Simulation summary

[optB88-vdW] Al3Ga2PdZn3 [P-62m, no. 189]: theoretical energy band gap = 0.00 eV
[DFT (LDA)] C4H9N5 [C2/c, no. 15], -1.5% isotropic strain within the (001) plane: theoretical energy band gap = 5.03 eV
[DFT (PBEsol)] Zn2Au2LaCd [P-3m1, no. 164], under uniaxial strain of +1.5% in the [11-20] direction: theoretical energy band gap = 0.00 eV
[hybrid DFT (HSE06)] ordered Ba0.5Sr0.5Pb2O3 [Amm2, no. 38]: theoretical energy band gap = 2.22 eV
[HISS] PdFeS2 [P-6m2, no. 187]: theoretical energy band gap = 0.00 eV
[HSEsol] Sn2InLu [P4/nmm, no. 129], +4.5% [110]/[001] shear strain: theoretical energy band gap = 0.00 eV
[DFT (r2SCAN)] Al2Lu3Y3N [Fmm2, no. 42]: theoretical energy band gap = 0.00 eV
[hybrid DFT (HSE06)] NiRu2Hf3 [I4/mmm, no. 139], ordered I4/mmm structure with 56% unlike-atom pairs: theoretical energy band gap = 0.00 eV
[mBJ] Rb3SbF6 [R3, no. 146], +1% isotropic strain within the (0001) plane: theoretical energy band gap = 6.06 eV
[DFT (r2SCAN)] AgLiMnAsTe4 [I-4]: theoretical energy band gap = 0.00 eV
[HLE16] AlCuS2 [P42/m, no. 84]: theoretical energy band gap = 4.31 eV; vs experiment: AlCuS2 (chalcopyrite, I-42d): band gap = 3.49 eV (300 K, direct, electroreflectance)
[r²SCAN-L] Ni5PdIn2 [I4/mmm]: theoretical energy band gap = 0.00 eV
[hybrid DFT (HSE06)] AlHg2CuSe4 [Cm, no. 8], +2% uniaxial deformation along [001], cell otherwise fixed: theoretical energy band gap = 0.59 eV
[DFT (PBEsol)] Fe14AlSn [Cmmm], -1% biaxial strain in the (010) plane: theoretical energy band gap = 0.00 eV
[HSE12] TiNBr [R-3m, no. 166], +0.75% isotropic strain within the (0001) plane: theoretical energy band gap = 1.76 eV
[HSE06+D3] γ-InSe [R3m, no. 160], under uniaxial strain of +1% in the [1-100] direction: theoretical energy band gap = 1.14 eV; vs experiment: unstrained InSe (R3m): band gap = 1.26 eV (300 K, Photoluminescence)
[CAM-B3LYP] nevskite (BiSe), under uniaxial strain of -0.75% in the [1-100] direction: theoretical energy band gap = 0.17 eV
[hybrid DFT (HSE06)] Pd2HfCd [Fm-3m, no. 225]: theoretical energy band gap = 0.00 eV
[DFT (PBEsol)] Mo2W2S5Te3 [P3m1] (remark: doubtful: the gap is so narrow that the bands may be crossed or inverted): theoretical energy band gap = 0.03 eV
[hybrid DFT (HSE06)] SnHgCu2Te4 [Aem2, no. 39]: theoretical energy band gap = 0.47 eV
[DFT (PBEsol)] filled skutterudite Ru4CeSb12 (remark: doubtful): theoretical energy band gap = 0.22 eV; vs experiment: optical gap = 0.05 eV (charge hybridization gap, metallic conduction, low temperature, optical conductivity)
[hybrid DFT (HSE06)] ZrHf2N [Cmmm, no. 65]: theoretical energy band gap = 0.00 eV
[GW (G0W0 from r²SCAN)] C10H12N2 [Cc, no. 9], pressure: 2 GPa: theoretical energy band gap = 4.63 eV
[DFT (LDA)] ordered GeSe0.5Te0.5, two-dimensional (2D) nanosheet: theoretical energy band gap = 0.52 eV